compound	symmetry	method	remark	result	experiment
MgCd2S2Se	P1	r²SCAN	without LO-TO splitting	highest phonon wavenumber at q = 0 (without LO–TO splitting) 296 cm^-1	-
Ta-Cr compound TaCr2	Fd-3m	GGA-PBEsol	-	average volume per atom 13.4 Å^3/atom	TaCr2 (P63/mmc): volume = 14.11 Å³/atom (diffraction)